Calculated properties

PbSiGe₂ (P4̄m2) by optB88-vdW => elastic constant C33 72.36 GPa, elastic constant C44 33.52 GPa, Poisson's ratio (Hill average) 0.261, longitudinal speed of sound in a polycrystal 3.815 km/s, transverse speed of sound in a polycrystal 2.168 km/s, elastic Debye temperature 237.0 K
Ca₂ZnH₆ (I4/mmm) by PET-OMAD-S (machine-learned potential) => volume 9.6 Å³/atom
ordered HgSe₀.₅Te₀.₅ (P3m1) by SevenNet-0 (machine-learned potential) => volume 34.0 Å³/atom
cubic MgTi₂O₄, at 10 GPa by SCAN => density of states within about 0.4 eV of the Fermi level 0.542 states/eV per atom
BiFe₂SbO₆ (Cm) by PW91 (remark: doubtful) => density of states within about 0.2 eV of the Fermi level 0.122 states/eV per atom, spin polarisation near the Fermi level -12.71 %
Zn₂HfSiO₆ (R3) by SevenNet-l3i5+D3(BJ) (machine-learned potential) => lowest optical phonon at the zone centre (negative if imaginary) 78.56 cm⁻¹
Al₂NAs (R3m) by DFT (LDA) => volume 15.5 Å³/atom
ZrMn6Al3As3 (P-6m2), +1.5% biaxial strain in the (0001) plane by DFT-PBEsol => net magnetic moment 0.91 μB/atom
AlGaNSb (Pc) by DFT-PBE => density 5.181 g/cm³, mean distance to the nearest neighbour 2.120 Å, lattice constant a 6.575 Å, lattice constant b 7.904 Å, lattice constant c 5.735 Å, β of the conventional cell 90.71 °
ordered PtGe₀.₂₅Si₀.₇₅ (Pm) by PET-OMat-S (machine-learned potential) => volume 15.7 Å³/atom
Ta₃W₃C₄ (P3m1) by MACE-MPA-0 (machine-learned potential) (remark: without LO-TO splitting) => highest zone-center phonon frequency 632 cm-1
NaBiRu₂O₆ (P4mm) by WC => density of states within about 0.2 eV of the Fermi level 0.545 states/eV per atom
Y₂InVO₇ (Cm) by DFT-PBEsol (remark: doubtful) => mean electron effective mass 4.59 m_e
orthorhombic W₂C, -2.4% biaxial strain in the (001) plane by DFT-r2SCAN => volume 12.1 Å³/atom
NbWS₃Se (P3m1), +2.4% biaxial strain in the (0001) plane by PBE+D3(BJ) => energy relative to the unstrained cell 15.44 meV/atom, mean in-plane stress, positive in tension 5.519 GPa
CdIn₂SnSb₄ (Cm) by DFT-PBEsol => volume 34.5 Å³/atom
Cd₃Y₂In₃ (P6̄m2) by DFT-PBEsol => density of states within about 0.2 eV of the Fermi level 0.563 states/eV per atom
InGaNSb (P3m1) by DFT-PBE (remark: doubtful) => mean Fermi velocity 4.015 10⁵ m/s
Cr3Ge (Pm-3n), on the lattice of Cr3Si by DFT-PBEsol => lowest optical phonon at the zone centre (negative if imaginary) 171.7 cm⁻¹
Hg6SSe4Te (P3m1) by PET-OMat-S (machine-learned potential) => formation energy -0.16 eV/atom
La₂RuTiO₆ (Fm3̄m) by SevenNet-l3i5 (machine-learned potential) (remark: without LO-TO splitting) => highest zone-center phonon frequency 787 cm-1
Ni₂PtPd (C2/m), -1% biaxial strain in the (001) plane by DFT-PBEsol => volume 12.7 Å³/atom
Sn2NF4Br (Pmmm) by DFT (LDA) => formation energy -1.17 eV/atom
ZnCr₂O₄ (I4₁/amd) by DFT-PBEsol => lattice constant a 5.895 Å, lattice constant c 8.156 Å, density 5.469 g/cm³, mean distance to the nearest neighbour 1.961 Å, shortest distance from Cr to its first shell of neighbours 1.979 Å, longest distance from Cr to its first shell of neighbours 1.983 Å; vs measured: a = 5.888, c = 8.309 Å (5.4 K, synchrotron X-ray powder diffraction); ZnCr2O4 (Fd-3m): density = 5.367 g/cm³